compound	space group	system	measured	method	remark	computed band gap [eV]
(11-20) B2NP surface	R3m	slab thickness = 4.3 Å	-	HSE03	doubtful: the step to a band edge, which was taken from another method's bands, may not hold here	0.00
Ag2Na3Cl5	C2/m	-	-	DFT-PBE	-	2.48
ordered Zn0.5Hg0.5S0.5Te0.5	R3m	-	-	r2SCANh	-	0.62
Zn2PBr	P3m1	2D form, 4L	-	hybrid DFT (HSE06)	-	0.60
Ta	-	(111)-cut slab, approximately 10 Å thick, with Ti on the outermost Ta sites	-	DFT-PBEsol	-	0.00
ordered Sc0.75In0.25N	Pm-3m	-	-	WC	-	0.43
PbAs2O6	P-31m	-	-	hybrid DFT (HSE06)	-	3.43
Mg2SSe	P3m1	(11-20) surface, 8.3 Å film	-	HSE06@PBE	-	4.00
(0001) rhombohedral In2O3 surface	-	slab thickness = 7.3 Å	bulk In2O3 (corundum type, R-3c): band gap 3.0 eV (approximate)	DFT-PBEsol	-	1.63
TiSi2	-	(001) film, about 7 Å thick, with Sn for the outermost Si	-	DFT-PBEsol	-	0.00
(11-20) AlInCdO4 surface	R3m	slab thickness = 6.7 Å	-	hybrid DFT (HSE06)	-	2.62
(001) rutile HfO2 surface	P4_2/mnm	slab thickness = 4.8 Å	bulk HfO2 (amorphous): band gap 5.7 eV (electron energy loss spectroscopy)	GLLB-SC	-	5.72
Zn2CdS2Se	Imm2	-	-	AM05	-	1.46
BaHCl	P4/nmm	-	-	PBE0@PBE	-	5.35
MgSnGe4O6	-	sheet	-	DFT-PBEsol	-	2.35
(110) thortveitite-type In2Si2O7 surface	-	slab thickness = 5.2 Å	-	HSE06@PBE	-	3.74
ordered In0.75Ga0.25Te0.5Se0.5	Cm	2D form, 2L	-	hybrid DFT (HSE06)	-	1.48
(11-20) In2NAs surface	P3m1	slab thickness = 7.7 Å	-	PBE+D3	-	0.40
In4GaSb5	Imm2	(100) surface, 6.8 Å film	bulk Ga0.2In0.8Sb (alloy, F-43m): band gap 0.23 eV (polycrystal, 300 K, electrical and optical)	DFT-PBEsol	doubtful: the gap is so narrow that the bands may be crossed or inverted	0.11
(001) orthorhombic SnF2 surface	-	slab thickness = 16.3 Å	-	DFT-PBEsol	-	3.31
RbAlO2	Pna21	(010) surface, 11.9 Å film	-	DFT-PBE	-	2.80
NbMn	R-3m	-	-	DFT (LDA)	-	0.00
Sn2Pb3Se2Te3	C2	-	-	DFT-PBEsol	-	0.00
PbSeO3	P21/m	(001) surface, 12.8 Å film	bulk PbSeO3 (P21/m): band gap 3.17 eV	DFT (LDA)	-	3.11
Ga4AlAs5	Imm2	-	Al0.2Ga0.8As (alloy, F-43m): band gap 1.7 eV (film, host layers of quantum well solar cell)	HSE06@PBE	-	1.48
ordered Hf0.5Zr0.5Br2Cl2	P2	-	-	HSE06@PBE	-	4.37
CsKSBr3I3	R3m	-	-	DFT-PBEsol	-	0.66
ordered GaTe0.5Se0.5	R3m	2D form, 3L	GaTe0.5Se0.5 (alloy, monoclinic, C2/m): band gap 1.8 eV (nanostructure, photoluminescence)	HSE06@PBE	-	1.17
2H-SnS2	P-3m1	sheet, 2 layers	SnS2 (P-3m1): band gap 2.27 eV (monolayer)	PBEsol+D3(BJ)	-	1.46
alpha-GeS	-	2D form, 1L	GeS (Pnma): band gap 1.6 eV (nanostructure, 60 layers, absorption edge)	HSE06@PBE	-	2.36
(11-20) wurtzite BeO surface	P6_3mc	slab thickness = 5.4 Å	bulk BeO (P63mc): band gap 10.6 eV	SCAN	-	6.61
rutile TiO2	P42/mnm	(001) surface, 7.4 Å film	bulk TiO2 (rutile, P42/mnm): band gap 3.0 eV (direct)	HSEsol	-	3.01